* Pb₂Cd₃SnS₆ (P3m1): DFT-HSE06 theoretical band gap 0.85 eV
* TiTa₂VC₃ (R3m): optB88-vdW theoretical band gap 0.00 eV
* AuSn (P21/m): rMS-RPBEl theoretical band gap 0.00 eV; vs experiment: AuSn (B8_1, P63/mmc): band gap 0 eV (a metal, no gap)
* Cu₂MnGa (Fm3̄m): WC theoretical band gap 0.00 eV
* Ba₂ZnSeO₆ (Fm3̄m), uniaxial strain ∥ [001]: -1.2%: HSEsol theoretical band gap 1.11 eV
* Sn₂PtS₃Se₃ (P3m1), uniaxial strain ∥ [11̄00]: +0.5%: HSE06+D3 theoretical band gap 0.97 eV
* In₆NSb₂PAs₂ (Cm): DFT (LDA) theoretical band gap 0.00 eV
* LiScZr₂O₆ (R3): evGW@r2SCAN theoretical band gap 7.19 eV
* Ag2ZnO4 (Fd-3m): v2-sregTM (remark: doubtful: a missing or small moment may come from starting with too little spin, or none) theoretical band gap 0.00 eV
* W₂AlC (P6₃/mmc), +3.38% shear deformation between [112̄0] and [0001]: optB88-vdW theoretical band gap 0.00 eV
* SrCaCuP₂ (Cmc2₁): DFT-HSE06 theoretical band gap 0.00 eV
* Y₄FeZn₃ (P4/mmm): DFT-HSE06 (remark: doubtful: the cell isn't fully relaxed) theoretical band gap 0.00 eV
* In₃Ga₃Al₄P₆As₄ (Cm): rMS-RPBEl theoretical band gap 1.20 eV
* HfTiZr2Se8 (C2), on the lattice of HfTiZr2S8: HLE17 theoretical band gap 0.00 eV
* CoAg (R3̄m), +1.6% (0001) biaxial strain, out-of-plane dimension fixed: DFT-HSE06 theoretical band gap 0.00 eV
* CsPbInCl₆ (P312), +0.75% equibiaxial strain in (0001): DFT-PBEsol theoretical band gap 3.34 eV
* arsenopyrite-type iridium dinitride, -0.75% equibiaxial strain in (100): HSEsol theoretical band gap 1.07 eV
* Hf₂Ti₂IrCu (P4/mmm), -3.6% (001) biaxial strain, out-of-plane dimension fixed: DFT-PBEsol theoretical band gap 0.00 eV
* AgZnPS2O2 (C2): DFT-HSE06 theoretical band gap 3.27 eV
* magnesium monosulfide (P6₃mc), relaxed from P63mc: GW (G₀W₀@PBE) theoretical band gap 4.92 eV
* Pb₂Mg₂SSe₃ (P4mm), 1.5 GPa: M06-HF theoretical band gap 6.03 eV
* KLiAuAs (R3m): MN12-SX theoretical band gap 0.00 eV
* LiTaSe₃ (Pnma): TASK theoretical band gap 0.51 eV
* CaZrSeO₆ (P312), -0.8% equibiaxial strain in (112̄0): DFT-r2SCAN theoretical band gap 2.58 eV
* W₂CrSe₄Te₂ (P3m1), 8 GPa: HSE03 theoretical band gap 0.88 eV
* CuInSnS₄ (Imma): DFT-HSE06 theoretical band gap 1.34 eV; vs experiment: CuInSnS4 (alloy, Fd-3m): band gap 1.52 eV (UV-vis-NIR spectroscopy)
* LuScSi₂ (Amm2): r2SCAN+D3(BJ) theoretical band gap 0.00 eV
* ZrHfSnS₆ (P3m1), using the ZrHfSnSe₆ cell parameters: DFT-HSE06 theoretical band gap 2.00 eV
* PdAgCuS₄ (Imma), 3 GPa: WC theoretical band gap 0.00 eV
* YScCO (P63mc): DFT-r2SCAN theoretical band gap 1.62 eV
* MgSc₂SnO₆ (P3̄m1): HSE06+D3 theoretical band gap 2.05 eV
* CaSnN2 (P4/nmm), on the lattice of CaZrN2: r2SCANh theoretical band gap 1.64 eV; vs experiment: unstrained CaSnN2 (R-3m): band gap 2.3 eV (UV-vis diffuse reflectance)